Simulation summary

PBEsol gives a (010)-oriented surface of Ir1 P1 Te1 (space group Pca21) (12.1 Å thick film) an electron affinity of 4.46 eV. PBEsol predicts that the (110) surface of Be2SeTe (space group I-42d) (9.5 Å film) has an electron affinity of 3.91 eV. TM gives a (010)-oriented surface of Al1 Ga3 N6 Sc2 (space group Cmmm) (6.4 Å thick film) an electron affinity of 3.61 eV. HISS+SOC gives a (110)-oriented surface of CaIrO3-type magnesium metagermanate (10.8 Å thick film) an electron affinity of 3.15 eV. r2SCAN+D4 gives a (10-10)-oriented surface of As2 In6 N3 P1 (space group P31m) (11.5 Å thick film) an electron affinity of 4.65 eV. r²SCAN predicts that a (110)-oriented surface of half-Heusler ThRhSb (11.7 Å thick film) has an electron affinity of 3.29 eV. r²SCAN gives a freestanding sheet of Cl6 Mn1 Rh1 (space group C2) (1 ML) an electron affinity of 6.46 eV. Measurements on InSe (layered, R3m) find an electron affinity of 4.45 eV (few layers). r2SCAN+D3(BJ) gives a freestanding sheet of ε-indium monoselenide (space group P-6m2) (1 ML) an electron affinity of 4.21 eV. r²SCAN gives a (010)-oriented surface of alpha-PbO2-type magnesium fluoride (8.3 Å thick film) an electron affinity of 1.61 eV. HSE06 gives the (110) surface of RbAuC2 (space group P4/mmm) (6.3 Å film) an electron affinity of 2.08 eV. HSE06 gives the (100) surface of LuAgTe2 (space group P-421m) (6.9 Å film) an electron affinity of 3.80 eV. vdW-DF2 predicts that a sheet of ScI3 (space group R-3) (1 layer) has an electron affinity of 4.39 eV. HSE06 predicts that the (010) surface of Fr2Tl3I5 (space group C2/m) (7.6 Å film) has an electron affinity of 1.88 eV. MGGAC predicts that a freestanding sheet of At4 Mg1 Sn1 (space group C2/m) (2-layer) has an electron affinity of 3.16 eV. optB88-vdW predicts that the (010) surface of LiAlSe2 (space group Pna21) (4.1 Å film) has an electron affinity of 3.07 eV. HSE06 predicts that a (100)-oriented surface of Hg2 S1 Te2 Zn1 (space group I-4m2) (6.5 Å thick film) has an electron affinity of 4.01 eV.